Co3NiGe4 (cobalt nickel germanide) [C2/m, no. 12] by PBEsol => average volume per atom 12.9 Å^3/atom
HfGeO4 [Cm, no. 8] by PBEsol+U => average volume per atom 12.9 Å^3/atom; vs lab value: HfGeO4 (I41/a): volume 10.34 Å³/atom (diffraction)
Mg4Zn3O7 [R-3m], -1% biaxial strain in the (0001) plane by PBEsol => average volume per atom 9.4 Å^3/atom
Ga2CuIr2FeTi2 [I-4, no. 82] by PET-OMat-S (machine-learned potential) => average volume per atom 13.8 Å^3/atom
Ba4AsTe2Br [I4/mmm, no. 139] by PET-OMAD-S+D3(BJ) (machine-learned potential) => average volume per atom 38.1 Å^3/atom
Fe4Si3Ge3 [C222] by PET-OMat-S+D3(BJ) (machine-learned potential) => average volume per atom 12.5 Å^3/atom
B1 CdTe, -1.5% isotropic strain within the (110) plane by r2SCAN => average volume per atom 27.7 Å^3/atom; vs lab value: unstrained CdTe (F-43m): volume 34.01 Å³/atom (diffraction)
MgHgGe2P4 [I-4], +1.2% uniaxial strain along [001] by SevenNet-0+D3(BJ) (machine-learned potential) => average volume per atom 22.1 Å^3/atom
intermetallic TaNi2Pd [Pmmn, no. 59] by PBEsol => average volume per atom 13.0 Å^3/atom
intermetallic AgCu [R-3m, no. 166], -1.5% strain applied along the [0001] axis by SCAN+rVV10 => average volume per atom 14.2 Å^3/atom
Pb6Cd4Se4TeS5 [Pm], -4.5% uniaxial strain along [100] by PBEsol => average volume per atom 24.6 Å^3/atom
matlockite-type BaFI [P4/nmm, no. 129] by PET-OMat-S (machine-learned potential) => average volume per atom 30.6 Å^3/atom; vs lab value: volume 28.74 Å³/atom (diffraction)
intermetallic Cd6Ni2Pt [P-3m1, no. 164] by PBEsol => average volume per atom 17.0 Å^3/atom
Mn2Ir [Fd-3m] by r2SCAN (remark: doubtful) => average volume per atom 11.9 Å^3/atom
SrCd5Se6 (strontium cadmium selenide) [C2/m, no. 12] by PET-OMat-S (machine-learned potential) => average volume per atom 25.1 Å^3/atom
BaTa2S6 (barium tantalum sulfide) [C2/m, no. 12], -1% isotropic strain within the (100) plane by PBEsol => average volume per atom 25.9 Å^3/atom
PdTe (palladium telluride) [Fm-3m, no. 225] by r2SCAN => average volume per atom 21.6 Å^3/atom; vs lab value: PdTe (P63/mmc): volume 21.17 Å³/atom (diffraction)
InSb [Cmcm] by PBEsol => average volume per atom 27.0 Å^3/atom; vs lab value: InSb (F-43m): volume 33.98 Å³/atom (diffraction)
intermetallic InBi [C2/m, no. 12] by r2SCAN => average volume per atom 29.9 Å^3/atom; vs lab value: InBi (P4/nmm): volume 29.88 Å³/atom (diffraction)
intermetallic Hf3Al5 [Pmmm, no. 47] by r2SCAN => average volume per atom 17.8 Å^3/atom
MoPtGa [Cmmm], +2% uniaxial strain along [100] by PET-OMat-S (machine-learned potential) => average volume per atom 15.5 Å^3/atom
Sr2NiPdTe4 (strontium nickel palladium telluride) [C2/m, no. 12] by PBEsol => average volume per atom 29.2 Å^3/atom
intermetallic MgPd5In2 [I4/mmm, no. 139] by GAM => average volume per atom 17.4 Å^3/atom
ordered In0.6Al0.2Ga0.2P0.2As0.8 [C2, no. 5], -3% isotropic strain within the (100) plane by r2SCAN => average volume per atom 24.7 Å^3/atom